Simulation summary

Within OFR2, Ir3Co (I4/mmm) (+1% uniaxial strain along [001]) is found to have a magnetic moment per atom of 0.41 μ_B/atom.

Mn2CrB6 (P6/mmm) was studied in DFT (PBEsol), where its ρ equals 5.680 g/cm^3, its mean distance to the closest neighbouring atom equals 1.889 Å, its unit-cell edge length a equals 5.159 Å, its lattice constant c equals 2.876 Å and its average distance from the Mn site to its 12 nearest neighbors equals 2.240 Å.

Within TASK, C5FeO5 (C2/c) (at 3 GPa) (remark: doubtful) is found to have a directional harmonic mean hole mass ⟨1/m_h*⟩⁻¹ of 6.756 m₀.

CrHf2N4Nb (C2/m) was studied in DFT (PBEsol), where its ρ equals 11.09 g/cm^3, its mean distance to the closest neighbouring atom equals 2.143 Å, its unit-cell edge length a equals 10.03 Å, its unit-cell parameter b equals 3.109 Å, its lattice constant c equals 5.451 Å and its β angle of the conventional unit cell equals 100.5 degrees.

Within MACE-MPA-0 (machine-learned potential), MgSiSr (Pnma) is found to have a volume of 25.4 Å³ per atom.

Within MACE-MPA-0 (machine-learned potential), IrRu7 (Fm-3m) (+1.5% [110]/[001] shear strain) is found to have a strain energy of 2.798 meV atom⁻¹ and a tangential stress of 4.241 GPa.

Bi3S2Te2 (C2/m) was studied in DFT (LDA), where its D(E) averaged from about 0.2 eV below to about 0.2 eV above E_F equals 0.411 states/eV per atom.

C3Ge2 (Imma) was studied in r2SCAN+D3(BJ)-ATM, where its D(E) averaged from about 0.2 eV below to about 0.2 eV above E_F equals 0.251 states/eV per atom.

Within hybrid DFT (HSE06), Hf2CoAl4 (Cm) is found to have a formation energy per atom of -0.19 eV atom⁻¹.

Au2Lu (P6/mmm) (uniaxial strain ∥ [0001]: +3.6%, transverse dimensions constant) was studied in DFT (r2SCAN), where its frequency of the lowest Γ-point optical mode (negative values denote imaginary frequencies) equals 44.25 1/cm.

Within MACE-MPA-0 (machine-learned potential), RuAu6Al (P4/mmm) (remark: doubtful: it relaxed to a cell whose proportions differ from the given one's by over 8%) is found to have a bulk elastic modulus of 135 GPa.

Within DFT (PBEsol), Mg4ZnS4Se (R3m) is found to have a volume of 22.5 Å³ per atom.

Ge5Se7 (C2/m) was studied in DFT (LDA) (remark: doubtful: it includes the strain energy of another functional's geometry), where its formation energy per atom equals -0.20 eV atom⁻¹.

Within DFT (r2SCAN), CSi2Sn (Ama2) is found to have a D(E) averaged from about 0.2 eV below to about 0.2 eV above E_F of 0.294 states/eV per atom.

AgGdOSe (P4/nmm) (+3% isotropic strain within the (001) plane) was studied in DFT (r2SCAN), where its volume equals 19.1 Å³ per atom.

CoMn (Pm-3m) was studied in DFT (PBEsol) (remark: without LO-TO splitting), where its maximum zone-center phonon frequency (no LO-TO splitting) equals 274 1/cm.

Within DFT (r2SCAN), KLiSeO4 (I-4m2) is found to have a ρ of 1.919 g/cm^3, a mean distance to the closest neighbouring atom of 1.837 Å, a unit-cell edge length a of 6.588 Å and a lattice constant c of 22.61 Å.

Ge2Mn2Tm (I4/mmm) was studied in hybrid DFT (HSE06) (remark: doubtful), where its volume equals 18.8 Å³ per atom.

chalcopyrite AgAlS2 (I-42d) (+1.5% [110]/[001] shear strain) was studied in evGW0@r2SCAN, where its calculated band-gap energy equals 3.41 eV. Measurements on unstrained AgAlS2 (I-42d) find a band gap of 3.13 eV (single crystal, room-temperature gap).

C6H12AgN2O8 (P-1) (at 8 GPa) was studied in rVV10 (remark: doubtful: the average over energy may be far from the value at the Fermi level itself, and can even change the other way), where its D(E) averaged from about 0.4 eV below to about 0.4 eV above E_F equals 0.099 states/eV per atom.

LuNbO4 (I41/a) (using the LuBiO4 cell parameters) was studied in DSH+SOC, where its calculated band-gap energy equals 6.68 eV.

Within DFT (PBEsol), Co4Ge5Ta (P4/mmm) (remark: without LO-TO splitting) is found to have a maximum zone-center phonon frequency (no LO-TO splitting) of 241 1/cm.

Cu2GeSe4Zn (Pmn21) (+0.8% isotropic strain within the (100) plane) was studied in PET-OMAD-S (machine-learned potential), where its strain energy equals 0.988 meV atom⁻¹ and its mean in-plane normal stress in the tension-positive convention equals 0.916 GPa.

Within PBEsol+DMFT, Al2Ir3Mn (P-3m1) (at a pressure of 5 GPa) is found to have a long-time d-shell moment in the paramagnet (maximum over sites) of 3.637 μ_B and a largest equal-time local magnetic moment of any d shell of 3.787 μ_B.

GeSb4Se7 (P-3m1) (at 8 GPa) was studied in vdW-DF3-opt2, where its calculated band-gap energy equals 0.00 eV.

Within DFT (PBEsol), HgNTa3 (Cmcm) is found to have a Debye characteristic temperature from elastic data of 284.9 K.

Ni7W (P-6m2) was studied in EAM (force field), where its bulk elastic modulus equals 176 GPa.

Within DFT (PBEsol), Ti2NbCu6 (P6/mmm) (at 4.5 GPa) is found to have a volume of 12.7 Å³ per atom.

Within r2SCAN+rVV10, CH8N4O4Te (P-1) (+2% isotropic strain within the (100) plane) is found to have a volume of 9.3 Å³ per atom.

Within PBEsol+U, KMnF3 (I4/mcm) (+1.5% uniaxial strain along [001]) (remark: not the ground state) is found to have a maximum site-projected spin moment of 4.671 μ_B. In experiments on unstrained KMnF3 (Pnma), the ordered moment is 4.8 μB (for Mn, 10 K, neutron powder diffraction).

Within MACE-MPA-0 (machine-learned potential), As2BaO8Ti (P-3) (+3% isotropic strain within the (0001) plane) is found to have a strain energy of 4.608 meV atom⁻¹ and a mean in-plane normal stress in the tension-positive convention of 1.570 GPa.

Within HSE12s, O3ScY (Pnma) (-1% strain applied along the [001] axis) is found to have a calculated band-gap energy of 6.72 eV. Measurements on O3ScY (phase not stated) find a band gap of 5.8 eV (film, co-sputtered on Ge).